* Na2PbNiO4 in P2/c, no. 13: r2SCAN+U magnetic moment per atom 0.00 μB/atom
* Tl2GeTe4 in Pnma: r2SCAN+rVV10 magnetic moment per atom 0.00 μB/atom
* Y3Se4 in Pm-3m, no. 221: r2SCAN+rVV10 atomic volume 26.4 Å³/atom
* Ag6SiSO8 in I4_1/amd, no. 141, temperature: 300: Boltzmann equation in PET-MAD, on a structure that the potential relaxed and DFT didn't average lattice thermal conductivity at 300 K from the Boltzmann transport equation with a machine-learned potential 1.30 W m-1 K-1, highest principal lattice thermal conductivity at 300 K from the Peierls–Boltzmann equation with a machine-learned force field 1.49 W m-1 K-1, Boltzmann-transport lattice thermal conductivity κ_l along the poorest-conducting direction at 300 K from a machine-learned force field 1.20 W m-1 K-1, κ_ph anisotropy ratio (max/min, 300 K, MLFF + BTE) 1.23, average isotopically pure lattice thermal conductivity at 300 K (BTE, machine-learning potential) 1.30 W m-1 K-1, average fractional linewidth Γ/ω at T = 300 K from the phonon BTE with an ML potential 5.02 %
* Pt3B2 in R-3c, (10-14) surface: DFT (r2SCAN) work function 5.07 eV
* Ba3NiC6 in P6_3/m, no. 176: hybrid DFT (HSE06) calculated E_gap 1.30 eV
* GaAlN2 in Pna2_1, no. 33: r2SCAN with the gap of HSE06, with independent particles film k at 193 nm 0.27, film refractive index at 193 nm 2.67
* TlBaLaSc2Se2S4 in P-1, no. 2: DFT (r2SCAN) magnetic moment per atom 0.00 μB/atom
* SmPd5Zn2 in I4/mmm, no. 139: DFT (r2SCAN) formation energy per atom -0.71 eV per atom
* La4Te3I2 in P-3m1, no. 164: vdW-DF-cx magnetic moment per atom 0.00 μB/atom
* Zr3RuC in P4/mmm, no. 123: DFT-PBEsol atomic volume 16.5 Å³/atom
* (01-12)-oriented MgCN2 surface in R-3m, no. 166: r2SCAN+rVV10 ionization potential (IP) 5.66 eV
* PdCu3Be4 in I4/mmm, no. 139: DFT (r2SCAN) atomic volume 10.0 Å³/atom
* BeTiBO4 in Aea2: r2SCAN+U largest atomic magnetic moment 0.61 μB, magnetization 0.00 T, lowest energy among non-FM spin configurations, referenced to FM -110.7 meV per magnetic atom
* (105)-oriented Li3In2AlTe6 surface in I-42d, no. 122: DFT (r2SCAN) specific surface energy 0.38 J/m2
* Zr7I6Br8 in R3, temperature: 900, bands: hse06, carriers: holes, doping: 19: AMSET without the carriers' screening of phonons (r2SCAN's bands fitted to HSE06's, with spin-orbit coupling) AMSET-predicted Seebeck coefficient α at n_h = 10¹⁹ cm⁻³ and T = 900 K 440 μV/K, peak thermoelectric power factor (PF) for holes calculated with AMSET at 900 K 29.6 μW/(cm K²), peak thermoelectric power factor (PF) for holes along the most favorable axis calculated with AMSET at 900 K 43.9 μW/(cm K²), ratio of the maximum p-type power factor along the best axis to the worst-axis power factor at the same carrier concentration (AMSET, 900 K) 41.8, dimensionless figure of merit at 900 K, optimized over hole concentration, for an assumed phonon thermal conductivity 1.94
* Ag2HgZn2 in R-3m: r2SCAN+rVV10, from the Fermi surface average plasma frequency ω_p 7.14 eV
* KZr5N6 in P-3m1, no. 164: DFT (r2SCAN) logarithmic average phonon frequency ω_log in r2SCAN 26.9 meV, λ_L (clean limit, r2SCAN) 62 nm, r2SCAN superconducting coherence length in the clean limit 35 nm, relative spread of the superconducting gap Δ_k across the Fermi surface in r2SCAN 41 %, twice the first moment of the Eliashberg function α²F(ω) in r2SCAN 1112 meV²
* Zr2B2C in P63/mmc: DFT (r2SCAN) ρ(300 K) 9.7 μΩ cm
* HgBe4I10 in I-4, no. 82: DFT (r2SCAN) magnetic moment per atom 0.00 μB/atom
* Ba4LuYGa2O10 in P-1, (001) surface: DFT (r2SCAN) specific surface energy 0.92 J/m2
* TlBiHf2(BO3)4 in P-1: hybrid DFT (HSE06) calculated direct gap E_g^dir 4.53 eV, calculated band gap in the presence of spin-orbit coupling 3.32 eV
* Sc2Mo7Ni in P4/mmm, no. 123: DFT (r2SCAN) shear modulus 93.8 GPa, Young's modulus 242 GPa
* PdBr2 in Pnnm, no. 58, temperature: 300: Boltzmann equation in r2SCAN+rVV10 (remark: relaxed again to a volume 8% smaller than its try's) isotropic average of the lattice thermal conductivity tensor at 300 K (Boltzmann transport, r2SCAN meta-GGA) 1.71 W m-1 K-1, smallest principal value of the lattice thermal conductivity tensor at 300 K from the Boltzmann transport equation with r²SCAN 0.42 W m-1 K-1, max-to-min anisotropy ratio of the phonon thermal conductivity at 300 K from r²SCAN BTE calculations 10.16, ⟨Γ/ω⟩ (phonon BTE, r2SCAN, 300 K) 4.12 %, r2SCAN BTE coherent share of κ_lat at 300 K 6.67 %
* PbFCl-type YOCl: DFT (r2SCAN) formation energy per atom -3.42 eV per atom [measured: formation enthalpy -1020 kJ/mol (powder, 298 K, oxide melt drop solution calorimetry)]
* (101)-oriented LiHg2Cd4Ga surface in I4/mcm, no. 140: DFT (r2SCAN) work function 3.83 eV
* Sc2NS in R-3m, no. 166: DFT (r2SCAN) magnetic moment per atom 0.00 μB/atom
* NdOs3IrSb12 in R-3, no. 148: DFT (r2SCAN) atomic volume 24.1 Å³/atom
* Si2Te3 in C2: hybrid DFT (HSE06) calculated direct gap E_g^dir 2.01 eV, crystallographic density D_x 4.11 g/cc, formation energy with respect to competing phases 29 meV/atom [measured: Si2Te3 (P-31c): band gap 2.2 eV; Si2Te3 (hexagonal, P-31c): density 4.5 g/cm³]
* (101)-oriented LiGa2Ge2 surface in I-42d, no. 122: DFT (r2SCAN) specific surface energy 0.84 J/m2
* alpha-CsSb in P212121: DFT (r2SCAN) shear modulus 5 GPa, Young's modulus 13 GPa
* SnGe3O8 in Immm, bands: hse06, direction: fastest, kelvin: 300, field: 300, length: 50: ensemble Monte Carlo (on r2SCAN's valleys corrected by HSE06) electron peak velocity v_peak 2.88 10⁷ cm/s, field required for 90% of maximum electron velocity 310 kV/cm, electron v_d (300 kV/cm) 2.56 10⁷ cm/s, electron ⟨E⟩ at 300 kV/cm 0.206 eV, mean electron velocity over the first 50 nm of travel (E = 300 kV/cm) 2.42 10⁷ cm/s, longitudinal electron mobility (∥ E, Monte Carlo) 360 cm² V⁻¹ s⁻¹